Computed values

According to PET-OMAD-S (machine-learned potential), CaMg2P2 (P-3m1) has a formation energy of -0.97 eV/atom. At the DFT (LDA) level, 2H-TaS₂ (P6₃/mmc, hexagonal) (uniaxially strained by -1.5% along [112̄0]) shows a volume of 17.7 Å³/atom. Experiment gives unstrained TaS2 (P63/mmc) a volume of 19.18 Å³/atom (diffraction). According to DFT (r2SCAN), tetragonal SrZn₂AlSi (I4mm, tetragonal) has a formation energy of -0.33 eV/atom. At the AM05 level, L12 PtNi₃ (Pm3̄m, cubic) (+2% equibiaxial strain in (110)) shows a calculated band gap of 0.00 eV. At the DFT-PBEsol level, RbLaO2 (P63/mmc) shows a calculated band gap of 3.51 eV. According to DFT (r2SCAN), tetragonal SrVNiAs₂ (I4̄m2, tetragonal) has a density of states within about 0.2 eV of the Fermi level of 0.425 states/eV per atom, a spin polarisation near the Fermi level of 36.28 %, a shear modulus (Hill average) of 31.99 GPa, a Young's modulus (Hill average) of 83.29 GPa, an elastic constant C11 of 139.0 GPa and an elastic constant C12 of 39.21 GPa. According to MACE-MPA-0 (machine-learned potential), ZnO (F-43m) (+1.6% biaxial strain in the (110) plane) has a volume of 12.6 Å³/atom. Experiment gives unstrained ZnO (P63mc) a volume of 11.80 Å³/atom (diffraction). According to MACE-MPA-0 (machine-learned potential), orthorhombic Ca₃ZnO₄ (Cmmm, orthorhombic) (uniaxially strained by -1.6% along [001]) has a volume of 13.1 Å³/atom. According to PET-OMat-S (machine-learned potential), rhombohedral LaYS₂ (R3m, rhombohedral) (remark: without LO-TO splitting) has a highest zone-center phonon frequency of 289 cm-1. According to hybrid DFT (HSE06), Hf2AlSi2 (Immm) (-1.6% biaxial strain in the (010) plane) has a calculated band gap of 0.00 eV. At the rVV10 level, monoclinic KSnBrI₂ (P2₁/m, monoclinic) shows a density of 4.343 g/cm³, a mean distance to the nearest neighbour of 3.036 Å, a lattice constant a of 9.081 Å, a lattice constant b of 4.690 Å, a lattice constant c of 9.163 Å and a β of the conventional cell of 105.6 °. At the DFT-PBEsol level, MgCd3S2Te2 (Cm) (remark: without LO-TO splitting) shows a highest zone-center phonon frequency of 330 cm-1. At the hybrid DFT (HSE06) level, MgSc2O (R3m) shows a formation energy of -1.47 eV/atom. According to DFT (r2SCAN), La2PdCuGe2 (P-6m2) (at 6 GPa) has a volume of 21.3 Å³/atom. At the DFT (r2SCAN) level, tetragonal MnIr₃ (P4/mmm, tetragonal) (+2.25% (110) biaxial strain, out-of-plane dimension fixed) (remark: not the ground state) shows a net magnetic moment of 0.00 μB/atom. According to DFT-PBEsol, rhombohedral RbYS₂ (R3̄m, rhombohedral) (remark: without LO-TO splitting) has a highest zone-center phonon frequency of 269 cm-1. According to DFT-PBEsol, monoclinic ZnMoO₄ (P2₁/c, monoclinic) (-1% equibiaxial strain in (001)) has an energy relative to the unstrained cell of 0.318 meV/atom and a mean in-plane stress, positive in tension of -0.138 GPa. According to DFT-PBEsol, rhombohedral Al₄C₃ (R3̄m, rhombohedral) has a formation energy of -0.11 eV/atom. In the lab, Al4C3 (R-3m) shows a formation enthalpy of -209 kJ/mol (298 K). According to HISS, tetragonal Al₃BN₂P₂ (P4̄m2, tetragonal) has a lowest optical phonon at the zone centre (negative if imaginary) of 195.8 cm⁻¹. According to DFT (LDA), 2H-NbS₂ (+3% uniaxial deformation along [112̄0], cell otherwise fixed) (remark: without LO-TO splitting) has a highest zone-center phonon frequency of 400 cm-1. In the lab, unstrained NbS2 (3-layer polytype, R3m) shows a highest zone-centre phonon of 450 cm⁻¹ (Raman spectroscopy). At the DFT (r2SCAN) level, monoclinic Rb₄HClBr₂ (P2/m, monoclinic) (uniaxially strained by -1% along [001]) shows an energy relative to the unstrained cell of 0.172 meV/atom and a uniaxial stress, positive in tension of -0.147 GPa. According to hybrid DFT (HSE06), orthorhombic Ti₄C₃ (Cmmm, orthorhombic) has a density of states within about 0.2 eV of the Fermi level of 0.362 states/eV per atom. According to DFT-PBEsol, tetragonal Zr₄InGa (I422, tetragonal) has a formation energy of -0.33 eV/atom. At the DFT (LDA) level, orthorhombic GaAl₂Sb₃ (Imm2, orthorhombic) shows a volume of 28.2 Å³/atom.